Simulation summary

TASK run on Sc4Se3SCl4 in Fmm2, +2% biaxial strain in (001), no Poisson relaxation finished: calculated direct gap E_g,dir = 2.759 eV
hybrid DFT (HSE06) run on Al2NP in Pmc21, ε_[010] = -3%, uniaxial finished: calculated direct gap E_g,dir = 1.783 eV
DSH run on CdInGaSe2Te2 in C2, ε_[001] = -1.2%, uniaxial finished: calculated direct gap E_g,dir = 2.044 eV
rev-vdW-DF2 run on Ba4MgTe5 in R-3m finished: calculated direct gap E_g,dir = 1.777 eV
HSE12s run on In4AlP4Bi in Imm2 (remark: doubtful) finished: calculated direct gap E_g,dir = 0.375 eV
LC-ωPBE run on Hg8S3SeTe4 in P3m1 finished: calculated direct gap E_g,dir = 3.925 eV
mBEEF run on ScGa2AlN4 in Cmmm, +1% biaxial strain in the (010) plane finished: calculated direct gap E_g,dir = 0.774 eV
hybrid DFT (HSE06) run on Mg6SeSTe4 in C2/m finished: calculated direct gap E_g,dir = 1.182 eV
DFT (r2SCAN) run on Sc7AlN8 in Cmmm finished: calculated direct gap E_g,dir = 0.533 eV
hybrid DFT (HSE06) run on LiLaSe2 in P-3m1 finished: calculated direct gap E_g,dir = 2.837 eV
DFT (PBEsol) run on BaZnAsH in P3m1 finished: calculated direct gap E_g,dir = 1.078 eV
DD-RSH-CAM run on Cs4AuHCl2 in P2/m, +1% uniaxial strain along [010] finished: calculated direct gap E_g,dir = 4.949 eV
TASK run on InAl3PAs3 in Pmm2, ε_[010] = -2%, uniaxial finished: calculated direct gap E_g,dir = 2.181 eV
DFT (r2SCAN) run on Fr2Tl3InCl6 in Amm2 finished: calculated direct gap E_g,dir = 2.940 eV
hybrid DFT (HSE06) run on BaSrMgWO6 in F-43m, at 7.5 GPa finished: calculated direct gap E_g,dir = 4.493 eV
DFT (PBEsol) run on ordered MgSe0.75Te0.25 in Cm, +1% [010] uniaxial strain, lateral dimensions fixed finished: calculated direct gap E_g,dir = 1.963 eV
PBEsol0 run on AlSiP in R3m, +0.75% biaxial strain in the (11-20) plane finished: calculated direct gap E_g,dir = 3.269 eV
HISS run on Cd3ZnS3Te in R3m finished: calculated direct gap E_g,dir = 2.148 eV
GW (G₀W₀@PBE) run on LiBeP in P4/nmm, +1.5% uniaxial strain along [001], other dimensions held finished: calculated direct gap E_g,dir = 2.415 eV
GW (G₀W₀@r2SCAN) run on strontium orthogermanate in P21/m, at a pressure of 4 GPa finished: calculated direct gap E_g,dir = 6.271 eV
hybrid DFT (HSE06) run on GeSi5C6 in P31m, at the lattice parameters of SnSi5C6 finished: calculated direct gap E_g,dir = 3.327 eV
B1WC run on KAlO2 in P63/mmc finished: calculated direct gap E_g,dir = 6.175 eV
DD-RSH-CAM run on gold(I) bromide in C2/m, at the lattice parameters of AuI finished: calculated direct gap E_g,dir = 3.099 eV
hybrid DFT (HSE06) run on theta-alumina finished: calculated direct gap E_g,dir = 6.889 eV [observed: Al2O3 (sapphire, R-3c): band gap = 9.0 eV]
hybrid DFT (HSE06) run on Ga2AlPSb2 in Imm2, at the lattice parameters of Ga2AlPAs2 finished: calculated direct gap E_g,dir = 0.945 eV
evGW@r2SCAN run on Ca2HgO2Cl2 in C2/m finished: calculated direct gap E_g,dir = 6.817 eV
DFT (r2SCAN) run on α-magnesium sulfate, at a pressure of 5 GPa finished: calculated direct gap E_g,dir = 7.134 eV
r2SCAN0 run on wurtzite zinc telluride, ε_[11-20] = -1.5%, uniaxial finished: calculated direct gap E_g,dir = 3.183 eV [observed: ZnTe (P63mc): band gap = 2.3 eV (nanostructure, micro-photoluminescence of single nanowires at room temperature)]
WC run on Li2Ba2ZrS5 in C2/m, +1% biaxial strain in the (001) plane finished: calculated direct gap E_g,dir = 1.110 eV
DFT (r2SCAN) run on Cu2TiSe3 in C2/m finished: calculated direct gap E_g,dir = 0.474 eV
revPBE0 run on ordered BaS0.5Se0.5 in R-3m, at the lattice parameters of Pb2SSe finished: calculated direct gap E_g,dir = 3.272 eV
hybrid DFT (HSE06) run on BeCdO2 in I-42d finished: calculated direct gap E_g,dir = 2.994 eV